Simulation summary

1. Hg₃MgSeTe₃ (R3m): hybrid DFT (HSE06) calculated electronic band gap 0.20 eV
2. CuNi₂Ru (P-6m2), -2.25% [1-100] uniaxial strain, lateral dimensions fixed: HISS calculated electronic band gap 0.00 eV
3. B20 RuGe, -3% [001] uniaxial strain, lateral dimensions fixed: r2SCAN0 (remark: doubtful) calculated electronic band gap 1.21 eV [observed: unstrained RuGe (B20 cubic, P213): band gap = 0.15 eV (ceramic, electrical resistivity)]
4. AlInCd₃S₆ (R3m), lattice parameters set to Zn₃InAlS₆ values: r2SCAN+D3(BJ) calculated electronic band gap 0.43 eV
5. Ni₂RuFeY₄ (I4/mmm): DFT (r2SCAN) calculated electronic band gap 0.00 eV
6. Ga₄SrSe₇ (C2/c): RS-DDH calculated electronic band gap 2.06 eV
7. HfLuSbO₆ (P312): TASK calculated electronic band gap 4.82 eV
8. Sr3SnSe4 (Cmmm): M05-2X calculated electronic band gap 4.68 eV
9. scheelite-type CaMoO4 (I41/a): hybrid DFT (HSE06) calculated electronic band gap 5.05 eV [observed: band gap = 4.5 eV (tetragonal scheelite, single crystal, optical absorption)]
10. Be₃Mg₃Se₄Te₂ (P3m1), lattice parameters set to Cd₃Be₃Se₄Te₂ values: DFT (PBEsol) calculated electronic band gap 1.16 eV
11. Zn₂Ag₄CaSr₅ (C2/m), at a pressure of 4 GPa: DFT (PBEsol) calculated electronic band gap 0.00 eV
12. ordered In₀.₂Ga₀.₈Sb (I-4m2): hybrid DFT (HSE06) calculated electronic band gap 0.57 eV
13. Mg₃CdS₃Se (Pmm2): hybrid DFT (HSE06) calculated electronic band gap 3.44 eV
14. skippenite (Bi₂Se₂Te): DD-r2SCANH calculated electronic band gap 1.21 eV [observed: Bi2Se2Te (alloy, R-3m): band gap = 0.25 eV (ARPES at 10-80 K)]
15. MoZr₃Hf₂N₆ (P-62m): DFT (LDA) calculated electronic band gap 0.00 eV
16. ZrYSb₂ (R-3m): DFT (LDA) calculated electronic band gap 0.00 eV
17. In3GaAlN5 (R3m): hybrid DFT (HSE06) calculated electronic band gap 1.30 eV
18. SnMgPb₂Se₄ (P2/m): DFT (r2SCAN) (remark: doubtful: the gap is so narrow that the bands may be crossed or inverted) calculated electronic band gap 0.05 eV
19. HfGeO₄ (Cmmm), at a pressure of 5 GPa: DD-r2SCANH calculated electronic band gap 4.33 eV
20. PbBaBO₃Br (P3), +1.2% biaxial strain parallel to (0001): hybrid DFT (HSE06) calculated electronic band gap 5.17 eV
21. CuAuCs₄As₂ (C2/m), at a pressure of 2 GPa: hybrid DFT (HSE06) calculated electronic band gap 1.45 eV
22. CaAsH (P21/m), on the lattice of SrAsH: PBEsol+D3 calculated electronic band gap 0.59 eV
23. SnHf₃O₈ (P-43m), lattice parameters set to Hf₃GeO₈ values: DFT (PBEsol) calculated electronic band gap 4.07 eV
24. SnPd₂AgAu₂ (P-4m2), lattice parameters set to Au₂AgIn₂Sn values: BEEF-vdW calculated electronic band gap 0.00 eV
25. AlMn (Pm-3m): GW (G0W0@PBEsol) calculated electronic band gap 0.00 eV
26. ordered Mg₀.₅Cd₀.₅Te (I-42d): PBEsol+D3 calculated electronic band gap 1.72 eV
27. TiBaLi₂O₄ (I-42m), +1.5% [001] uniaxial strain, lateral dimensions fixed: GLLB-SC calculated electronic band gap 7.17 eV
28. MgCa₂O₃ (Immm), at a pressure of 1.5 GPa: CAM-B3LYP calculated electronic band gap 9.15 eV
29. Ru₂W₃Ta (Cmmm), lattice parameters set to TaW₃Ag₂ values: DFT (r2SCAN) calculated electronic band gap 0.00 eV
30. B₄AsP₃ (Cm): hybrid DFT (HSE06) calculated electronic band gap 1.67 eV
31. GaIn₃P₃As (Cm), lattice parameters set to In₃GaP₃Sb values: MVS calculated electronic band gap 1.29 eV
32. SrBaS₂O₈ (R-3), at a pressure of 5 GPa: MN15-L calculated electronic band gap 6.91 eV